We ran harmonic phonons in HSE06 (as a correction to r2SCAN's) on GeO2 (Pa-3) (element: Ge) and found that its lowest optical phonon at Γ (negative if imaginary) by HSE06 is 194 cm⁻¹, its highest phonon at Γ without the LO shift by HSE06 is 732 cm⁻¹, its lowest phonon among the waves that double the cell (negative if imaginary) by HSE06 is 148 cm⁻¹, its most imaginary phonon (negative, or 0 if there is none) by HSE06 is 0 cm⁻¹, its top of the phonon spectrum by HSE06 is 775 cm⁻¹ and its mean phonon frequency by HSE06 is 454 cm⁻¹. As measured, GeO2 (rutile-type, P42/mnm) has a highest zone-centre phonon of 873 cm⁻¹ (300 K, micro-Raman spectroscopy).